Calculated properties

When Fe₄Co₃Ni (P4/mmm) is calculated with EAM (force field), the cell volume per atom is 11.4 Å³ per atom.
When YGa2N3 (Cm) is calculated with PBE, the cell volume per atom is 14.0 Å³ per atom.
When GeBi₂S₂Te₂ (Imm2) (under an applied pressure of 6 GPa) is calculated with PBE, the cell volume per atom is 27.0 Å³ per atom.
When Mn₃Sn (P6₃/mmc) (ferromagnetically ordered) is calculated with PBE, the cell volume per atom is 14.1 Å³ per atom.
We ran MACE-MPA-0 (machine-learned potential) on rock-salt zinc sulfide and found that its cell volume per atom is 16.5 Å³ per atom. As measured, ZnS (P63mc) has a volume of 19.81 Å³/atom (diffraction).
When Al₃NSb₂ (P3m1) is calculated with PET-MAD-S 1.6 (machine-learned potential), the cell volume per atom is 22.4 Å³ per atom.
We ran PBE on VNiSi (P6̄2m) (remark: not the ground state) and found that its cell volume per atom is 12.3 Å³ per atom.
We ran r2SCAN on Cs₃IBr₂ (P6̄m2) and found that its cell volume per atom is 52.0 Å³ per atom.